DFT results

Compound	Space group	System	Method	Result	measured
ferroelectric sodium nitrite(010) slab	-	10.8 Å thick	LDA	computed band-gap energy 1.93 eV	bulk NaNO2 (Imm2): optical gap = 3.14 eV (293.15 K, optical absorption edge)
AgCuNiSn(110) slab	F4̄3m	6.6 Å thick	LDA	work function 4.90 eV	-
PbSnBr₄	C2/m	2D slab, 2-layer-thick film	LDA	valence band maximum below the vacuum level 6.71 eV	-
Pb₃S₂Se	P3̄m1	-	PBEsol	a-axis lattice constant 4.212 angstrom; c-axis length 10.33 angstrom; crystallographic density D_x 7.999 g/cm^3; average nearest-neighbor distance ⟨d_NN⟩ 2.967 angstrom; shortest nearest-neighbor distance 2.953 angstrom	-